| formula | symmetry | system | experiment | functional | remark | result |
|---|---|---|---|---|---|---|
| La4PtSe3 | Cmmm, no. 65 | +0.5% uniaxial deformation along [010] | - | v2-sregTM | - | theoretical band gap 0.00 eV |
| Sr2ZrPbO6 | C2/m, no. 12 | - | - | r2SCAN | - | bulk elastic modulus 146 GPa |
| UNi2P2 | I4/mmm | +2.25% uniaxial strain along [110] | - | rev-vdW-DF2 | - | theoretical band gap 0.00 eV |
| Pt3Mn4 | R3, no. 146 | at 15 gigapascals | - | HSE12s | not the ground state | DOS within ~0.2 eV of E_F 0.371 states/eV per atom; near-E_F spin polarization -29.76 %; largest atomic spin magnetic moment 4.422 Bohr magnetons |
| Ga7P4Sb3 | R3m, no. 160 | +1.5% (11-20) biaxial strain, out-of-plane dimension fixed | - | r2SCAN | - | average nearest-neighbour interatomic distance 2.452 Å; minimum first-shell distance around Sb 2.577 Å; longest Sb bond length in the first coordination shell 2.697 Å |
| HfZr3Sb2As2 | P3m1, no. 156 | - | - | r2SCAN | - | a-axis length 3.927 Å; lattice constant c 13.31 Å; volumetric mass density 7.899 g/cc; average nearest-neighbour interatomic distance 2.745 Å |
| hexagonal LiO | - | +1.5% uniaxial deformation along [1-100] | unstrained LiO (P63/mmc): density 2.31 g/cm³; unstrained LiO (P63/mmc): a = 3.164, c = 7.724 Å (diffraction) | HSE06 | - | a-axis length 3.151 Å; lattice constant c 7.607 Å; volumetric mass density 2.354 g/cc; average nearest-neighbour interatomic distance 1.774 Å; minimum first-shell distance around Li 1.957 Å; longest Li bond length in the first coordination shell 2.173 Å |
| AlGa5N5As | P3m1 | - | - | rev-vdW-DF2 | - | average volume per atom 13.1 Å^3/atom |
| Ru2BC3 | Fmm2, no. 42 | - | - | HSE12s | - | theoretical band gap 0.00 eV |
| Sc3NiZn2 | P-3m1, no. 164 | - | - | PBEsol | - | average volume per atom 17.0 Å^3/atom |
| Ni3In | Pm-3m | - | - | rVV10 | - | average volume per atom 13.3 Å^3/atom |
| Y2ScInN4 | I-4m2, no. 119 | - | - | HLE17 | - | median photon energy hν for optical transitions 4.811 eV |
| PtSbS | P213, no. 198 | at 6 gigapascals | - | r2SCAN | - | average volume per atom 19.3 Å^3/atom |
| Fe8Li3ZnGe4 | I4/mmm, no. 139 | - | - | LDA | - | theoretical band gap 0.00 eV |
| SrNb2Se6 | P-31m | - | - | BLYP | - | directional harmonic mean hole mass ⟨1/m_h*⟩⁻¹ 0.536 m_0 |
| VFeCoNi | Pmmm | - | - | PBEsol | doubtful; without LO-TO splitting | ω_max(Γ) 289 cm-1 |
| Hg4SeSTe2 | I-4 | on the lattice of Cd4SeSTe2 | - | AM05 | - | theoretical band gap 0.00 eV |
| CuGe2As3 | Imm2 | - | - | mBEEF | doubtful: it includes the strain energy of another functional's geometry | enthalpy of formation -0.07 eV atom⁻¹ |
| Cs3AuGe4 | Pmmn, no. 59 | -1.5% uniaxial deformation along [010] | - | r2SCAN | doubtful | directional harmonic mean hole mass ⟨1/m_h*⟩⁻¹ 0.466 m_0 |
| FeIr2Co | Pmmn, no. 59 | +2% (001) biaxial strain, out-of-plane dimension fixed | - | MS-B86bl | - | theoretical band gap 0.00 eV |
| CuCd2GaS4 | I-42m | -1% uniaxial strain along [001] | - | PBEsol0 | - | theoretical E_g^dir 2.487 eV |
| TlPbBr3 | Pm-3m, no. 221 | - | - | LAK | doubtful: it includes the strain energy of another functional's geometry | energy difference ΔE with respect to the Pnma phase 126.8 meV/atom |
| Cr3NbHf2N6 | P3m1 | - | - | PBEsol | - | DOS within ~0.4 eV of E_F 0.402 states/eV per atom; near-E_F spin polarization 14.17 %; largest atomic spin magnetic moment 2.424 Bohr magnetons |
| BaSrGa2Cl10 | Imm2 | - | - | PBEsol | - | directional harmonic mean hole mass ⟨1/m_h*⟩⁻¹ 1.446 m_0 |